Calculated properties

low kalsilite (KAlSiO4) ((0001)-plane biaxial strain: +2%, cell clamped out of plane) was studied in DFT (PBEsol), where its static dielectric constant equals 8.2.

ordered Cs0.5Li0.5TaO3 (space group No. 38) was studied in MACE-MPA-0 (machine-learned potential), where its ΔHf equals -2.67 eV per atom.

ordered ZrGe0.5Si0.5O4 (space group No. 115) (+1.5% equibiaxial strain in (100)) was studied in DFT-LDA, where its strain energy per atom equals 3.430 meV atom⁻¹ and its average in-plane stress (σxx + σyy)/2 (tensile > 0) equals 1.537 GPa.

3C-BaRuO3 was studied in DFT (PBEsol), where its crystal density equals 7.539 g/cm³, its average nearest-neighbor distance ⟨dNN⟩ equals 2.155 Å, its a-axis length equals 3.981 Å and its average distance from the Ba site to its 12 nearest neighbors equals 2.815 Å. Measurements on it find a = 4.006 Å (powder X-ray diffraction).

Within DFT (PBEsol), ordered Hf0.25Zr0.75S2 (space group No. 1) is found to have a calculated band-gap energy of 0.52 eV.

Ru7Ni (space group No. 123) was studied in vdW-DF (remark: doubtful: it includes the strain energy of another functional's geometry), where its ΔHf equals 0.54 eV per atom.

Ta3V7Ge6 (space group P-62m) was studied in SevenNet-0 (machine-learned potential) (remark: without LO-TO splitting), where its top zone-centre optical mode equals 257 cm⁻¹.

Within r2SCAN meta-GGA, SrCaNiF6 (space group Aea2) is found to have a maximum spin magnetic moment on a single atom of 1.770 μB.